DFT results

AuCuSb2 (space group P-3m1); PBE; bulk modulus 80 GPa
AlInPSb (space group P3m1, no. 156), neutral P-on-Al antisite defect (P_Al), 36-atom simulation cell; LAK; calculated widest gap near the Fermi level 0.319 eV; calculated gap between filled and empty levels 0.000 eV
Ag₂ClI (space group P4mm, no. 99); MACE-MPA-0+D3(BJ) (machine-learned potential); volume 24.9 Å³/atom
TaNbN2 (space group Imm2), (100) surface, 4.4 Å film; PET-MAD-S 1.6 (machine-learned potential); surface energy 3.34 J/m2
B2 TiRu (space group Pm-3m), W substituting for Ti, 6.25% W; r²SCAN; lattice constant a 3.071 Å; mean distance from the doped site to its 8 nearest neighbours 2.652 Å; change in volume per atom 0.113 %
rutile GeO₂, substitutional N impurity at the O site (N_O), 1 of 16 replaced; PBE; net spin moment of the cell 1 μB; largest spin moment on one atom 0.569 μB
B₅N₃As₂ (space group R3m, no. 160), neutral N vacancy (V_N) (site 3 of 3), 40-atom simulation cell; PBEsol; density of states within about 0.4 eV of the Fermi level 0.059 states/eV per atom
FeCo (space group Pm-3m, no. 221), (110) facet, 8.0 Å slab; MACE-MPA-0 (machine-learned potential); surface energy 2.43 J/m2
ε-FeSi (space group P2₁3, no. 198), substitutional As impurity at the Si site (As_Si), 1 of 16 replaced; r²SCAN (remark: doubtful: the moment doesn't fit the electron count, so bands are partly filled on this k-mesh); calculated gap between filled and empty levels 0.000 eV
W₄Se₅Te₃ (space group P3m1, no. 156), substitutional Ga impurity at the W site (Ga_W) (site 2 of 4), 1 of 12 replaced; PBE (remark: doubtful: it includes the strain energy of another functional's geometry); substitution energy 2.38 eV
CoPd (space group P-6m2); PBEsol; lattice constant a 2.658 Å; lattice constant c 4.193 Å; density 10.70 g/cm³; mean distance to the nearest neighbour 2.598 Å; shortest distance between two atoms 2.598 Å
AlGaP2O8 (space group C2); MACE-MPA-0 (machine-learned potential); volume 15.9 Å³/atom
TiCoNiSi6 (space group P3m1), neutral Co-on-Si antisite (next to 3 Co, 6 Si and 1 Ti), 36-atom cell, from the pure elements; LDA (remark: doubtful: it includes the strain energy of another functional's geometry); defect formation energy 1.00 eV
Hf2TiMoC4 (space group C2/m), (010) surface, 6.3 Å film; PBEsol; work function 3.76 eV
CrSiTe3 (space group R-3), sheet, 1 layer; HSE06; ionization energy 5.32 eV
Pd₂Pt₂GeSi₃ (space group Pm, no. 6); PET-OMAD-S (machine-learned potential); energy of formation -0.64 eV/atom
MgGeN2 (space group P3m1), (11-20) surface, 9.6 Å film; PBEsol; mean distance to the nearest neighbour 1.866 Å; distance between the film's outermost nuclei 8.581 Å; shortest distance between two atoms 1.747 Å
Sn₂PbBaF₈ (space group C2/m, no. 12); GLLB-SC; mean electron mass 1.33 m_e
VEuLaPO₈ (space group I-4m2, no. 119); HSE06; largest spin moment on one atom 5.936 μB
CuSr₂O₃ (space group Immm, no. 71), neutral Sr vacancy (V_Sr), 30-atom simulation cell; r²SCAN; density of states within about 0.4 eV of the Fermi level 0.128 states/eV per atom
NbNO (space group I4₁md, no. 109), (100) facet, 3.9 Å slab; HSE06@PBE; electron affinity 4.24 eV
chalcopyrite CuInSe2 (space group I-42d), (110) surface, 10.2 Å film; r2SCAN+D3(BJ); electron affinity 4.31 eV; vs observed: CuInSe2 (I-42d): electron affinity 4.58 eV
AlIn₆ (space group C2/m, no. 12), (100) facet, 5.8 Å slab; r²SCAN; density of states within about 0.2 eV of the Fermi level 0.462 states/eV per atom
LaYO3 (space group P21/m), (010) surface, 7.6 Å film; PBE; mean distance to the nearest neighbour 2.224 Å; distance between the film's outermost nuclei 6.184 Å; shortest distance between two atoms 2.103 Å
GaAgSeTe (space group Cc, no. 9), (010) facet, 4.3 Å slab; PBEsol; ionization energy 5.75 eV
Hg₃CdI₂Br₆ (space group Pmm2, no. 25); PBE+D3(BJ); energy of formation -0.70 eV/atom
ZrTi₂CN₂ (space group I4mm, no. 107); vdW-DF-cx; density of states within about 0.2 eV of the Fermi level 0.342 states/eV per atom
10H-PbI₂; PBE+D3(BJ); volume 41.9 Å³/atom; vs observed: PbI2 (R-3m): volume 41.84 Å³/atom (diffraction)
NaLiAsPN4 (space group I-4), (100) surface, 9.9 Å film; revPBE (remark: doubtful: it includes the strain energy of another functional's geometry); surface energy 1.46 J/m2
AlGaB₃N₅ (space group R3m, no. 160), substitutional O impurity at the N site (O_N) (site 3 of 5), 5% O substitution; PBEsol (remark: doubtful); calculated widest gap near the Fermi level 0.829 eV
SrCuO2 (space group Cmcm); optB86b-vdW (remark: doubtful: it includes the strain energy of another functional's geometry); energy of formation -1.93 eV/atom
CdMgMoWO8 (space group P2); PBE; volume 12.1 Å³/atom